r2SCAN+D3(BJ) predicts that H2InIBr4 (P1) has a mass density of 3.831 g/cm^3, a mean nearest-neighbour (NN) spacing of 1.965 angstrom, a unit cell dimension a of 5.479 angstrom, a unit-cell edge length b of 7.086 angstrom, a unit-cell edge length c of 7.241 angstrom and a ⟨dNN⟩ for I of 1.628 angstrom.

DFT-PBEsol gives In3Ga2Al2Sb7 (R3m) a ΔEf of -0.08 eV atom⁻¹.

hybrid DFT (HSE06) gives ordered Ga0.5Al0.5Sb (R3m) (under 4 GPa) a calculated band gap of 1.29 eV.

DFT (LDA) gives B2 LuZn (Pm-3m) a cell volume per atom of 19.3 Å³ per atom. In the lab, LuZn (Pm-3m) shows a volume of 21.27 Å³/atom (diffraction).

HISS+SOC predicts that ZrNiSi (P4/nmm) has a mean density of states in a window of roughly ±0.2 eV centred on EF of 0.354 states/eV per atom.

DFT (r2SCAN) gives NbV3Ni8 (Immm) (remark: doubtful: the cell and its end members may not have kept one structure) an energy of mixing ΔE_mix (reference states: NbNi2 and VNi2, both in space group I4/mmm) of 12.69 meV atom⁻¹.

BLYP gives Mg5PdGa (P4/mmm) a ΔEf of -0.36 eV atom⁻¹.

hybrid DFT (HSE06) predicts that SrMg2P2O8 (R-3) (remark: doubtful: it includes the strain energy of another functional's geometry) has a ΔEf of -2.87 eV atom⁻¹.

PET-OMat-S (machine-learned potential) gives Ti2CuPd5 (I4/mmm) a Voigt–Reuss–Hill shear modulus of 70.31 GPa, a Young's modulus E in the Hill approximation of 185.5 GPa, a highest phonon frequency at q = 0 for the cell used in the calculation of 235.9 cm^-1, a ν (Hill average) of 0.319, a vL (polycrystal) of 5.232 km/s and a polycrystalline transverse sound velocity of 2.698 km/s.

DFT-PBEsol gives FeB-type HfB (Pnma) (remark: without LO-TO splitting) a highest Γ-point phonon frequency of 663 cm^-1.

DFT-PBEsol predicts that MgHfN2 (R-3m) (-0.5% uniaxial strain along [0001]) has a cell volume per atom of 11.1 Å³ per atom.

DFT (r2SCAN) gives ZnSnO3 (zinc metastannate) (R32) a cell volume per atom of 11.4 Å³ per atom.

hybrid DFT (HSE06) predicts that Nb2Pt (I4/mcm) (under 3 GPa) has a mean density of states in a window of roughly ±0.2 eV centred on EF of 0.660 states/eV per atom.

DFT (r2SCAN) predicts that Nb4InB2P (P-6m2) (remark: doubtful) has a phonon contribution to the basal-plane electrical resistivity at room temperature of 38.16 μΩ cm, a 300 K lattice-scattering resistivity along c of 37.76 μΩ cm, an EPC constant λ of 0.153 and an electronic MFP λe (T = 300 K) of 15.42 nm.

PET-OMat-S (machine-learned potential) predicts that Sc2In2YN5 (R3m) has a Voigt–Reuss–Hill shear modulus of 94.81 GPa, a Young's modulus E in the Hill approximation of 239.8 GPa, a single-crystal elastic constant C11 of 331.5 GPa, a single-crystal elastic constant C12 of 106.1 GPa, a single-crystal elastic constant C13 of 84.26 GPa and a single-crystal elastic constant C33 of 317.3 GPa.

BLYP predicts that NaHf2N3 (P-3m1) (+1% biaxial strain in the (0001) plane, other dimensions held) has an E_strain of 3.269 meV atom⁻¹ and a mean biaxial stress (tension positive) of 4.411 GPa.